First-principles data

Formula, Symmetry, System, Functional, Volume [Å³ per atom], experiment
ZrSe₃, Cmcm, at p = 3 GPa, GFN1-xTB (tight binding), 20.4, ZrSe3 (P21/m) at ambient pressure: volume 23.89 Å³/atom (diffraction)
triclinic CaGe₂O₅, -, -1.5% (001) biaxial strain, DFT (r2SCAN), 11.2, unstrained CaGe2O5 (P-1): volume 11.35 Å³/atom (diffraction)
gray As, -, +2.4% (0001) biaxial strain, rev-vdW-DF2, 22.4, "unstrained As (R-3m): volume 21.52 Å³/atom (299 K, diffraction)"
ordered Mg₀.₅Zn₀.₅NbPt₂, R3̄m, -, DFT (r2SCAN), 16.1, -
Ti₂CrIr₂CuGa₂, P4̄m2, "P4̄m2 ordered phase, 33% dissimilar pairs", DFT-PBEsol, 13.6, -
NaC, P-6m2, -, DFT-PBEsol, 12.7, NaC (I41/acd): volume 18.12 Å³/atom (diffraction)
K2NiF4-type Ca₂GeO₄, -, +0.75% (001) biaxial strain, hybrid DFT (HSE06), 11.8, "unstrained Ca2GeO4 (Pnma): volume 14.46 Å³/atom (295 K, diffraction)"
Pb₆S₂SeTe₃, C2/m, -, SevenNet-0 (machine-learned potential), 31.7, -
NaLi5Se6, R32, -, SevenNet-0 (machine-learned potential), 20.6, -
GaAl₅P₅As, P3m1, -, DFT (r2SCAN), 20.8, -
Ca4PtAg, C2/c, +1.6% biaxial strain in the (001) plane, DFT (r2SCAN), 30.7, -
TaTiRh2, P4/mmm, -, TM, 15.4, -
BaCaCdP₂, Cmc2₁, -, PET-OMat-S (machine-learned potential), 27.0, -
Ba₃SiAlSn₂, Imm2, -, HISS+SOC, 34.3, -
TaIr7, Fm-3m, -, DFT-PBEsol, 14.4, -
ordered Hf₂.₅Ti₀.₅CN₂, C2/m, -, DFT-PBEsol, 11.3, -
ZnIn₂SnAs₄, I4̄2m, -, hybrid DFT (HSE06), 26.8, -
Ta2FeSi2, P4/mbm, at 8 GPa, DFT-PBEsol, 13.6, -
Cu2HgSiS4, I-42m, at 4 GPa, DFT (r2SCAN), 18.4, -
HfZr₂S₅Te, P1, "P1 ordered phase, 67% dissimilar pairs", rev-vdW-DF2, 24.1, -
Nb2Co3Al, P4/mmm, +1.5% biaxial strain in the (110) plane, DFT (r2SCAN), 13.1, -
MgZn4S3Se2, Imm2, -, DFT-PBEsol, 21.1, -
Mg₃Sb₂O₈, Cmce, -, PET-OMat-S (machine-learned potential), 12.4, -
Pb₇Se₃Te₄, R3̄m, [0001] axis strained uniaxially by -1.6%, DFT (r2SCAN), 32.3, -